Simulation summary

| Crystal | Symmetry | Case | Method | Remark | Result | experimental value |
|---|---|---|---|---|---|---|
| hexagonal ScFe6Sn6 | P6/mmm | - | DFT-r2SCAN | - | u_rms of Sc along c at 298 K 0.113 Å; √⟨u_⊥c²⟩ of Sc at 298 K 0.088 Å; u_rms of Fe along c at 298 K 0.069 Å; √⟨u_⊥c²⟩ of Fe at 298 K 0.078 Å; u_rms of Sn along c at 298 K 0.072 Å; √⟨u_⊥c²⟩ of Sn at 298 K 0.077 Å | - |
| orthorhombic SrLaNiO4 | Cmcm | - | r2SCAN+U | - | mean phonon frequency 273 1/cm; Debye temperature from the first moment of the phonon density of states 523 K; largest phonon band gap 0 1/cm; zero-point energy (ZPE) 50.7 meV per atom; c_v at 298 K 0.425 J g⁻¹ K⁻¹ | SrLaNiO4 (tetragonal K2NiF4 type, I4/mmm): Debye temperature 405 K (ceramic, calorimetric, low-temperature specific heat below 16 K) |
| ZrTiTe4 | P2/m | - | DFT-r2SCAN | - | ħΩ_p 1.8 eV; root-mean-square Fermi velocity 0.37 ×10⁶ m/s; logarithmic average phonon frequency ω_log 12 meV; coupling-weighted RMS phonon energy 13 meV; λ⟨(ħω)²⟩ 62 meV²; λ-weighted median phonon energy 11 meV | - |
| tetragonal KAlSiS4 | I-4 | at 300 K | r2SCAN+rVV10 | - | lattice heat conductivity 1.4 W m-1 K-1; lattice thermal conductivity κ_l in the absence of isotopic disorder 1.4 W m-1 K-1; phonon thermal conductivity κ_ph in grains of size 100 nm 1.3 W m-1 K-1; lattice heat diffusivity 1.0 mm²/s; isochoric heat capacity Cv 1.39 MJ/(m³ K); anharmonic phonon linewidth as a percentage of phonon frequency (weighted by heat capacity) 4.6 | - |
| orthorhombic Y3ONTe2 | Pnma | at 600 K | DFT-r2SCAN | - | upper cut-off frequency enclosing 50% of the integrated spectral thermal conductivity κ(ω) 48 1/cm; upper cut-off frequency enclosing 90% of the integrated spectral thermal conductivity κ(ω) 173 1/cm | - |
| monoclinic Sr2PdIrO6 | C2/m | at 600 K | DFT-r2SCAN | - | lattice heat conductivity 3.2 W m-1 K-1; lattice thermal conductivity κ_l in the absence of isotopic disorder 3.2 W m-1 K-1; phonon thermal conductivity κ_ph in grains of size 100 nm 2.4 W m-1 K-1; lattice heat diffusivity 1.1 mm²/s; isochoric heat capacity Cv 2.87 MJ/(m³ K); anharmonic phonon linewidth as a percentage of phonon frequency (weighted by heat capacity) 4.8 | - |
| PbMgF6 | R-3 | - | DFT-r2SCAN | - | volume per atom 13.7 Å³/atom | volume 13.88 Å³/atom (diffraction) |
| monoclinic Ag2As3 | C2/m | electrons | HSE06 + spin-orbit coupling | - | Seebeck coefficient at 900 K and a carrier concentration of 1e+18 cm⁻³ -323 μV/K; Seebeck coefficient at 900 K and a carrier concentration of 1e+19 cm⁻³ -402 μV/K; Seebeck coefficient at 900 K and a carrier concentration of 1e+20 cm⁻³ -225 μV/K; Seebeck coefficient at 900 K and a carrier concentration of 1e+21 cm⁻³ -69 μV/K | - |
| tetragonal MnTaMoO6 | P42nm | at 300 K | r2SCAN+U | - | lattice contribution to the thermal conductivity along a within one grain of size 100 nm 3.8 W m-1 K-1; κ_L ∥ b (within one 100 nm grain) 3.8 W m-1 K-1; intragrain lattice thermal conductivity along c for a grain size of 100 nm 2.7 W m-1 K-1 | - |
| hexagonal LaPdP | P63/mmc | - | DFT-r2SCAN | - | volume per atom 21.1 Å³/atom | - |
| triclinic C12H8O14Sr2 | P-1 | holes | r2SCAN + spin-orbit coupling | - | highest power factor normalised by the relaxation time at 300 K 7.2 ×10¹⁰ W/(m K² s); highest power factor normalised by the relaxation time at 600 K 8.4 ×10¹⁰ W/(m K² s); highest power factor normalised by the relaxation time at 900 K 7.3 ×10¹⁰ W/(m K² s) | - |
| triclinic Y6PdBr10 | P-1 | electrons | r2SCAN + spin-orbit coupling | The undoped crystal's own electrons and holes change the coefficient by 10 μV/K or more up to 10¹⁹ per cm³ at 600 K and up to 10²⁰ at 900 K, and the second set's often at heavier doping and lower temperature too. Those values hang on the gap, and on giving electrons and holes the same relaxation time. r2SCAN usually makes a gap too narrow. HSE06 gives these bands a gap of 0.72 eV | Seebeck coefficient at 900 K and a carrier concentration of 1e+18 cm⁻³ -225 μV/K; Seebeck coefficient at 900 K and a carrier concentration of 1e+19 cm⁻³ -268 μV/K; Seebeck coefficient at 900 K and a carrier concentration of 1e+20 cm⁻³ -281 μV/K; Seebeck coefficient at 900 K and a carrier concentration of 1e+21 cm⁻³ -109 μV/K | - |
| rhombohedral La2MgRuO6 | R-3 | - | r2SCAN and HSE06 | - | high-frequency dielectric constant ε_∞ 4.96; ionic contribution to the dielectric constant 21.1; refractive index 2.23; linear birefringence 0.033; sub-gap reflectivity R 0.145; electronic polarizability volume 16.6 Å³ per formula unit | - |
| tetragonal CdBeSe2 | I-42d | - | DFT-r2SCAN | signs depend on the cell's orientation | lattice contribution to the linear electro-optic coefficient r63 -0.91 pm/V; lattice contribution to the linear electro-optic coefficient r41 -0.02 pm/V | - |
| AgScSeS | Cm | - | DFT-r2SCAN | without LO-TO splitting | top zone-centre optical mode 304 1/cm | - |
| defect chalcopyrite CdGa2Te4 | I-4 | - | r2SCAN+rVV10 | - | enthalpy of formation -0.44 eV/atom | - |